We ran DFT (r2SCAN) on Al2 Ca1 F2 O8 Si2 Sr1 [C2] (under biaxial strain of -2.25% in the (010) plane) and found that its largest Sr–ligand distance in the first coordination shell is 2.603 Å and its relative change in the (010) interplanar spacing is 1.122 %.
We ran vdW-DF3-opt2 on Ge1 Hf1 O8 Si1 Zr1 [I-4m2] and found that its Debye temperature (elastic) is 584.7 K.
When TaAuPtNi [I-4m2] (on the lattice of TaIrPtNi) is calculated with hybrid DFT (HSE06), the magnetization M is 0.02 μ_B/atom.
When Hf1 N2 O4 Ti1 Y2 [C2] is calculated with DFT (r2SCAN), the theoretical band gap is 2.51 eV.
We ran SevenNet-l3i5 (machine-learned potential) on Cu1 La1 O2 [P63/mmc] and found that its cell volume per atom is 18.3 A^3/atom. When Cu1 La1 O2 (R-3m) is measured, the volume is 18.10 Å³/atom (diffraction).
We ran vdW-DF2 on ordered Ba0.5Sr0.5O4 [C2] and found that its E_f is -1.53 eV per atom.
When C1 Ga2 Mn2 Y1 [P4/mmm] is calculated with OFR2, the magnetization M is 0.83 μ_B/atom.
When Mg2CuAu4 [I4/mmm] is calculated with PET-OMat-S (machine-learned potential), the arithmetic mean of the Voigt and Reuss shear moduli is 25.35 GPa, the VRH Young's modulus is 69.75 GPa, the elastic modulus C11 is 126.9 GPa, the elastic modulus C12 is 78.26 GPa, the elastic modulus C13 is 84.19 GPa and the elastic modulus C33 is 101.3 GPa.
When D019 Mg3Y [P63/mmc] is calculated with DFT (r2SCAN), the near-Fermi-level density of states (DOS, window half-width ≈ 0.2 eV) is 0.757 states/eV per atom.
When In1 Pd3 [Pm-3m] is calculated with TPSS, the near-Fermi-level density of states (DOS, window half-width ≈ 0.2 eV) is 0.817 states/eV per atom and the mean magnitude of the group velocity on the Fermi surface is 3.508 10⁵ m/s.
When S2 Se3 Te1 Zn6 [P1] is calculated with DFT (r2SCAN) (remark: without LO-TO splitting), the highest phonon wavenumber at q = 0 (without LO–TO splitting) is 308 cm^-1.
When mercuric sulfate (HgSO4) [Pmn21] is calculated with PET-MAD-S 1.6+D3(BJ) (machine-learned potential), the cell volume per atom is 12.6 A^3/atom. Experimentally, it has a volume of 12.65 Å³/atom (diffraction).
When Cd2 Hg1 S2 Te1 [P3m1] is calculated with MS1, the cell volume per atom is 28.8 A^3/atom.
We ran hybrid DFT (HSE06) on Al1 Be1 Ga1 Se4 [I-4] (under biaxial strain of +1.6% in the (001) plane) and found that its theoretical minimum direct energy gap is 2.644 eV, its E(ε) − E(0) is 2.782 meV/atom and its mean in-plane stress (negative in compression) is 1.211 GPa.
We ran HSE06+D3 on Bi2 Cl2 S1 Te1 [P3m1] (+2% axial strain in the [0001] direction) and found that its cell parameter a is 4.128 Å, its unit-cell edge length c is 12.89 Å, its calculated density is 5.660 g/cm³, its nearest-neighbor distance averaged over all atoms is 2.872 Å, its minimum first-shell distance around S is 2.728 Å and its largest S–ligand distance in the first coordination shell is 2.728 Å.
When Mn2FeZn [P4/mmm] is calculated with DFT (LDA), the theoretical band gap is 0.00 eV.
When Mo2 Nb3 [I4/mmm] is calculated with DFT (r2SCAN), the theoretical band gap is 0.00 eV.
We ran DFT (r2SCAN) on Ta2WAl [Fm-3m] and found that its theoretical band gap is 0.00 eV.
We ran DFT (r2SCAN) on ordered InP0.5Sb0.5 [I-42d] and found that its hole eff. mass (directional harmonic avg.) is 0.080 m0.
When In2ZnSiN4 [Pm] is calculated with DFT (r2SCAN) (remark: without LO-TO splitting), the highest phonon wavenumber at q = 0 (without LO–TO splitting) is 810 cm^-1.
When Al1 Ge1 O8 Y3 [Cm] is calculated with optPBE-vdW (remark: doubtful: it includes the strain energy of another functional's geometry), the E_f is -3.03 eV per atom.
When Bi1 S4 Sb3 Sc4 [I4mm] is calculated with DFT (r2SCAN), the cell volume per atom is 23.1 A^3/atom.
We ran DFT (r2SCAN) on Mo2 S3 Se3 Ti1 [R3] (remark: doubtful: it includes the strain energy of another functional's geometry) and found that its E_f is -0.85 eV per atom.
We ran DFT-PBEsol on nickel metavanadate (NiV2O6) [C2/m] and found that its E_f is -1.99 eV per atom.